First-principles data

We ran GGA-PBEsol on a Si_Ge⁰ center in Mg₂GeSiN₄ (Pc, no. 7) (32-atom supercell) and found that its mean radial shift ⟨Δr⟩ of the defect's first neighbours (negative if inward) is -0.099 Å and its largest atomic shift in the host crystal is 0.109 Å.
We ran GGA-PBEsol on an isolated sheet of WSeTe (remark: doubtful) and found that its ionization potential is 5.33 eV.
When the (010) surface of FeNiB₂ (Pmn2₁, no. 31) (10.2 Å thick layer) is calculated with GGA-PBEsol (remark: doubtful), the mean density of states in a window of roughly ±0.2 eV centred on EF is 0.725 states/eV per atom.
When the (11-20) surface of NaYS₂ (R-3m, no. 166) (3.9 Å thick layer) is calculated with rSCAN, the EA is 2.38 eV.
When an isolated sheet of CoMoS₂Se₂ (Cm, no. 8) (thickness 1 layer) is calculated with GGA-PBE, the calculated band gap is 0.00 eV.
We ran GGA-PBE on the (11-20) surface of AuAg (P-6m2, no. 187) (8.8 Å thick layer) and found that its E_vac − EF is 4.57 eV.
We ran rev-vdW-DF2 on an As_Te center (next to 3 W) in WMoTe₄ (P-6m2, no. 187) (1 of 16 replaced) and found that its a is 3.533 Å, its unit cell dimension c is 13.81 Å, its ⟨dNN⟩ (dopant site, 3-fold coordination) is 2.545 Å and its change in cell volume per atom is -2.127 %.
When the (110) surface of CoNiB2 (Amm2) (6.2 Å film) is calculated with GGA-PBEsol, the E_vac − EF is 5.44 eV.
We ran DFT-LDA on a sheet of hexagonal GaTe (P63/mmc) (1 layer) and found that its calculated band gap is 1.45 eV. Experimentally, GaTe (P63/mmc) has a smallest direct gap of 1.45 eV (film, optical transmission).
We ran GGA-PBE on the (11-20) surface of InGaNAs (P3m1) (7.4 Å film) and found that its ionization potential is 4.69 eV.
When a v_As⁰ center (site 1 of 5) in In₄GaAs₅ (R3m, no. 160) (30-atom cell, μi = μi(pure element)) is calculated with GGA-PBEsol (remark: doubtful), the formation enthalpy is 2.29 eV.
We ran HSE06@PBE on orthorhombic MgSiN₂ and found that its calculated min. direct gap is 5.950 eV. As measured, MgSiN2 (Pna21) has a smallest direct gap of 6.35 eV (film, optical transmittance).